monoclinic GeSi3 (space group Pm) (-3% (001) biaxial strain) was studied in DFT (PBE), where its length of lattice vector a equals 6.577 angstrom, its unit-cell edge length b equals 3.806 angstrom, its c equals 9.719 angstrom, its density ρ equals 3.212 g/cc, its average nearest-neighbor distance ⟨dNN⟩ equals 2.339 angstrom and its distance from germanium to the closest atom in its first coordination shell equals 2.366 angstrom.
Within HSE06@PBE, orthorhombic-I HfO2 (space group Pbca) (+1.6% biaxial strain in the (100) plane) is found to have a calculated energy band gap of 5.85 eV. Experimentally, unstrained HfO2 (monoclinic, P21/c) has a band gap of 5.7 eV.
Within PET-MAD-S 1.6 (machine-learned potential), tetragonal Ti5Se4 (space group I4/m) (-0.75% (001) biaxial strain) is found to have a strain energy per atom of 1.194 meV/atom and a mean in-plane stress (negative in compression) of -1.429 GPa.
monoclinic ZrHfO4 (space group Pc) was studied in DFT (PBEsol), where its length of lattice vector a equals 5.047 angstrom, its unit-cell edge length b equals 5.026 angstrom, its c equals 5.231 angstrom, its density ρ equals 8.351 g/cc, its average nearest-neighbor distance ⟨dNN⟩ equals 2.060 angstrom and its lattice parameter β (conventional cell) equals 90.19 degrees.
tetragonal Sn2LaLiO6 (space group I-42m) was studied in SevenNet-0 (machine-learned potential) (remark: without LO-TO splitting), where its ω_max(Γ) equals 747 cm^-1.
Within HSE06 hybrid DFT, cubic Cs2TeI6 (space group Fm-3m) is found to have a calculated min. direct gap of 2.185 eV.
Within DFT (PBE), TaNbC2 (space group P4/mmm) is found to have a density of states within about 0.2 eV of the Fermi energy of 0.332 states/eV per atom and a Fermi-surface average of vF of 8.661 10⁵ m/s.
rhombohedral B7N4P3 (space group R3m) (+1.5% biaxial strain parallel to (0001), zero out-of-plane strain) was studied in DFT (PBE), where its calculated energy band gap equals 0.00 eV.
tetragonal SnO2 (space group P42/nmc) was studied in DFT (PBEsol) (remark: doubtful: the cell is unstable against strain in DFT), where its modulus of elasticity (Hill average) equals 77.12 GPa and its polycrystalline Poisson's ratio ν (Hill average) equals 0.419. Measurements on SnO2 (P42/mnm) find a Young's modulus of 263 GPa (298 K) and a Poisson's ratio of 0.29 (single crystal, Voigt-Reuss-Hill average of ultrasonic elastic constants).
Within r2SCAN meta-GGA, rhombohedral GeSi9 (space group R3m) is found to have a calculated energy band gap of 0.73 eV.
Within DFT (PBE), orthorhombic ZrSi2O6 (space group C222) (at 3 GPa) is found to have a calculated energy band gap of 5.17 eV.
Within MACE-MPA-0 (machine-learned potential), Ni2GeSi (space group Pmm2) (+3% uniaxial strain along [100]) is found to have a volume of 12.4 Å3/atom.